Calculated properties

Boltzmann equation in the hybrid HSE06 gives SrCaSi (space group Pnma) a fractional contribution of the wave-like channel to κph at T = 300 K (BTE, HSE06 force constants) of 6.01 %, a highest-to-lowest directional ratio of lattice thermal conductivity κl at 300 K obtained by solving the BTE with HSE06 of 1.08, a smallest principal value of the HSE06 BTE lattice thermal conductivity tensor at 300 K of 2.31 W/m-K, a HSE06 average phonon linewidth-to-frequency ratio at 300 K of 1.7 % and a direction-averaged lattice thermal conductivity κ_lat at 300 K from the HSE06 phonon BTE of 2.41 W/m-K. Boltzmann equation in the hybrid HSE06 gives monoclinic Y2O3 (space group C2/m, no. 12) a fractional contribution of the wave-like channel to κph at T = 300 K (BTE, HSE06 force constants) of 13.28 %, a maximum-to-minimum directional phonon thermal conductivity ratio at 300 K from HSE06 of 1.34, a smallest eigenvalue of the HSE06 κl tensor at 300 K of 3.93 W/m-K, a HSE06 average phonon linewidth-to-frequency ratio at 300 K of 3.7 % and a direction-averaged lattice thermal conductivity κ_lat at 300 K from the HSE06 phonon BTE of 4.52 W/m-K. In experiments on Y2O3 (bixbyite, Ia-3), the thermal conductivity is 13.6 W/(m K) (303 K, undoped). Boltzmann equation in the hybrid HSE06 predicts that PdSO4 (space group P42/m) has a fractional contribution of the wave-like channel to κph at T = 300 K (BTE, HSE06 force constants) of 1.29 %, a highest-to-lowest directional ratio of lattice thermal conductivity κl at 300 K obtained by solving the BTE with HSE06 of 1.02, a smallest principal value of the HSE06 BTE lattice thermal conductivity tensor at 300 K of 13.62 W/m-K, a HSE06 average phonon linewidth-to-frequency ratio at 300 K of 1.1 % and a κl,avg (HSE06, T = 300 K) of 13.78 W/m-K. Boltzmann equation in the hybrid HSE06 predicts that Mg3NiO4 (space group Pm-3m) has a fractional contribution of the wave-like channel to κph at T = 300 K (BTE, HSE06 force constants) of 2.00 % and a HSE06 average phonon linewidth-to-frequency ratio at 300 K of 0.9 %. Boltzmann equation in the hybrid HSE06 gives Ge1 N4 Si1 Zn2 (space group Pmn2_1, no. 31) a fractional contribution of the wave-like channel to κph at T = 300 K (BTE, HSE06 force constants) of 0.32 %, a highest-to-lowest directional ratio of lattice thermal conductivity κl at 300 K obtained by solving the BTE with HSE06 of 1.25, a smallest principal value of the HSE06 BTE lattice thermal conductivity tensor at 300 K of 51.49 W/m-K, an average phonon linewidth-to-frequency ratio at 300 K from the Boltzmann transport equation with HSE06 of 0.56 % and a κl,avg (HSE06, T = 300 K) of 59.7 W/m-K. Boltzmann equation in the hybrid HSE06 gives Mg2InAsN4 (space group Pmn21) a fractional contribution of the wave-like channel to κph at T = 300 K (BTE, HSE06 force constants) of 0.40 %, a highest-to-lowest directional ratio of lattice thermal conductivity κl at 300 K obtained by solving the BTE with HSE06 of 1.33, a smallest principal value of the HSE06 BTE lattice thermal conductivity tensor at 300 K of 32.47 W/m-K, a HSE06 average phonon linewidth-to-frequency ratio at 300 K of 0.5 % and a direction-averaged lattice thermal conductivity κ_lat at 300 K from the HSE06 phonon BTE of 39.39 W/m-K. Boltzmann equation in the hybrid HSE06 predicts that AlBN2 (space group Pmc21) has a fractional contribution of the wave-like channel to κph at T = 300 K (BTE, HSE06 force constants) of 0.29 %, a highest-to-lowest directional ratio of lattice thermal conductivity κl at 300 K obtained by solving the BTE with HSE06 of 1.06, a smallest principal value of the HSE06 BTE lattice thermal conductivity tensor at 300 K of 75.80 W/m-K, an average phonon linewidth-to-frequency ratio at 300 K from the Boltzmann transport equation with HSE06 of 0.56 % and a κl,avg (HSE06, T = 300 K) of 78.5 W/m-K. Boltzmann equation in the hybrid HSE06 predicts that behierite (TaBO4) has a fractional contribution of the wave-like channel to κph at T = 300 K (BTE, HSE06 force constants) of 0.94 %, a highest-to-lowest directional ratio of lattice thermal conductivity κl at 300 K obtained by solving the BTE with HSE06 of 1.24, a smallest principal value of the HSE06 BTE lattice thermal conductivity tensor at 300 K of 44.81 W/m-K, an average phonon linewidth-to-frequency ratio at 300 K from the Boltzmann transport equation with HSE06 of 0.62 % and a κl,avg (HSE06, T = 300 K) of 48.46 W/m-K. Boltzmann equation in the hybrid HSE06 gives As1 Cu1 Ge1 S1 (space group R3m, no. 160) a fractional contribution of the wave-like channel to κph at T = 300 K (BTE, HSE06 force constants) of 0.75 %, a highest-to-lowest directional ratio of lattice thermal conductivity κl at 300 K obtained by solving the BTE with HSE06 of 1.39, a smallest eigenvalue of the HSE06 κl tensor at 300 K of 9.37 W/m-K, an average phonon linewidth-to-frequency ratio at 300 K from the Boltzmann transport equation with HSE06 of 1.42 % and a direction-averaged lattice thermal conductivity κ_lat at 300 K from the HSE06 phonon BTE of 11.78 W/m-K. Boltzmann equation in the hybrid HSE06 predicts that Ba1 Ge1 Li2 Te4 (space group I-42m, no. 121) has a fractional contribution of the wave-like channel to κph at T = 300 K (BTE, HSE06 force constants) of 5.16 %, a highest-to-lowest directional ratio of lattice thermal conductivity κl at 300 K obtained by solving the BTE with HSE06 of 1.37, a smallest principal value of the HSE06 BTE lattice thermal conductivity tensor at 300 K of 1.23 W/m-K, an average phonon linewidth-to-frequency ratio at 300 K from the Boltzmann transport equation with HSE06 of 2.88 % and a κl,avg (HSE06, T = 300 K) of 1.53 W/m-K. Boltzmann equation in the hybrid HSE06 gives cubic KTaO3 a fractional contribution of the wave-like channel to κph at T = 300 K (BTE, HSE06 force constants) of 10.41 %, a highest-to-lowest directional ratio of lattice thermal conductivity κl at 300 K obtained by solving the BTE with HSE06 of 1.00, a smallest principal value of the HSE06 BTE lattice thermal conductivity tensor at 300 K of 6.39 W/m-K, an average phonon linewidth-to-frequency ratio at 300 K from the Boltzmann transport equation with HSE06 of 4.81 % and a κl,avg (HSE06, T = 300 K) of 6.39 W/m-K. As measured, KTaO3 (Pm-3m) has a thermal conductivity of 13.1 W/(m K) (300 K). Boltzmann equation in the hybrid HSE06 gives monoclinic ZnAs2 a fractional contribution of the wave-like channel to κph at T = 300 K (BTE, HSE06 force constants) of 2.00 %, a highest-to-lowest directional ratio of lattice thermal conductivity κl at 300 K obtained by solving the BTE with HSE06 of 1.28, a smallest principal value of the HSE06 BTE lattice thermal conductivity tensor at 300 K of 9.31 W/m-K, an average phonon linewidth-to-frequency ratio at 300 K from the Boltzmann transport equation with HSE06 of 1.10 % and a κl,avg (HSE06, T = 300 K) of 10.21 W/m-K. Boltzmann equation in the hybrid HSE06 predicts that RbAgHfTe3 (space group P21/m) has a fractional contribution of the wave-like channel to κph at T = 300 K (BTE, HSE06 force constants) of 11.71 %, a highest-to-lowest directional ratio of lattice thermal conductivity κl at 300 K obtained by solving the BTE with HSE06 of 4.09, a smallest principal value of the HSE06 BTE lattice thermal conductivity tensor at 300 K of 0.32 W/m-K, an average phonon linewidth-to-frequency ratio at 300 K from the Boltzmann transport equation with HSE06 of 4.22 % and a κl,avg (HSE06, T = 300 K) of 0.90 W/m-K. Boltzmann equation in the hybrid HSE06 gives B1 Na3 P2 (space group P2_1/c, no. 14) a fractional contribution of the wave-like channel to κph at T = 300 K (BTE, HSE06 force constants) of 38.82 %, a highest-to-lowest directional ratio of lattice thermal conductivity κl at 300 K obtained by solving the BTE with HSE06 of 1.33, a smallest principal value of the HSE06 BTE lattice thermal conductivity tensor at 300 K of 0.84 W/m-K, an average phonon linewidth-to-frequency ratio at 300 K from the Boltzmann transport equation with HSE06 of 6.16 % and a κl,avg (HSE06, T = 300 K) of 0.948 W/m-K. Boltzmann equation in the hybrid HSE06 gives O2 Se1 Y2 (space group P-3m1, no. 164) a fractional contribution of the wave-like channel to κph at T = 300 K (BTE, HSE06 force constants) of 0.95 %, a highest-to-lowest directional ratio of lattice thermal conductivity κl at 300 K obtained by solving the BTE with HSE06 of 1.15, a smallest principal value of the HSE06 BTE lattice thermal conductivity tensor at 300 K of 12.86 W/m-K, a HSE06 average phonon linewidth-to-frequency ratio at 300 K of 1.2 % and a direction-averaged lattice thermal conductivity κ_lat at 300 K from the HSE06 phonon BTE of 14.12 W/m-K. Boltzmann equation in the hybrid HSE06 predicts that corundum-type Mg4Ta2O9 has a fractional contribution of the wave-like channel to κph at T = 300 K (BTE, HSE06 force constants) of 7.66 %, a highest-to-lowest directional ratio of lattice thermal conductivity κl at 300 K obtained by solving the BTE with HSE06 of 1.14, a smallest principal value of the HSE06 BTE lattice thermal conductivity tensor at 300 K of 6.86 W/m-K, an average phonon linewidth-to-frequency ratio at 300 K from the Boltzmann transport equation with HSE06 of 1.73 %, a direction-averaged lattice thermal conductivity κ_lat at 300 K from the HSE06 phonon BTE of 7.19 W/m-K and a directionally averaged HSE06 κL at 300 K with 20 nm grains of 2.58 W/m-K. Boltzmann equation in the hybrid HSE06 predicts that CdZn3O4 (space group P3m1) has a fractional contribution of the wave-like channel to κph at T = 300 K (BTE, HSE06 force constants) of 0.80 %, a highest-to-lowest directional ratio of lattice thermal conductivity κl at 300 K obtained by solving the BTE with HSE06 of 1.79, a smallest principal value of the HSE06 BTE lattice thermal conductivity tensor at 300 K of 10.92 W/m-K, an average phonon linewidth-to-frequency ratio at 300 K from the Boltzmann transport equation with HSE06 of 1.24 % and a κl,avg (HSE06, T = 300 K) of 16.6 W/m-K. Boltzmann equation in the hybrid HSE06 gives Sc3BO6 (space group Cmc21) a fractional contribution of the wave-like channel to κph at T = 300 K (BTE, HSE06 force constants) of 12.15 %, an average phonon linewidth-to-frequency ratio at 300 K from the Boltzmann transport equation with HSE06 of 1.89 % and a κl,avg (HSE06, T = 300 K) of 5.33 W/m-K. Boltzmann equation in the hybrid HSE06 gives Gd6 Mn1 Po2 (space group P-62m, no. 189) a fractional contribution of the wave-like channel to κph at T = 300 K (BTE, HSE06 force constants) of 9.00 % and a HSE06 average phonon linewidth-to-frequency ratio at 300 K of 2.0 %. Boltzmann equation in the hybrid HSE06 gives Be1 Mg1 P4 Si2 (space group I-4, no. 82) a fractional contribution of the wave-like channel to κph at T = 300 K (BTE, HSE06 force constants) of 0.23 %, a maximum-to-minimum directional phonon thermal conductivity ratio at 300 K from HSE06 of 1.03, a smallest eigenvalue of the HSE06 κl tensor at 300 K of 37.58 W/m-K, a HSE06 average phonon linewidth-to-frequency ratio at 300 K of 0.4 % and a direction-averaged lattice thermal conductivity κ_lat at 300 K from the HSE06 phonon BTE of 37.96 W/m-K. Boltzmann equation in the hybrid HSE06 predicts that Ni1 O6 Se1 Zn2 (space group C2/c, no. 15) has a fractional contribution of the wave-like channel to κph at T = 300 K (BTE, HSE06 force constants) of 2.71 % and an average phonon linewidth-to-frequency ratio at 300 K from the Boltzmann transport equation with HSE06 of 1.62 %.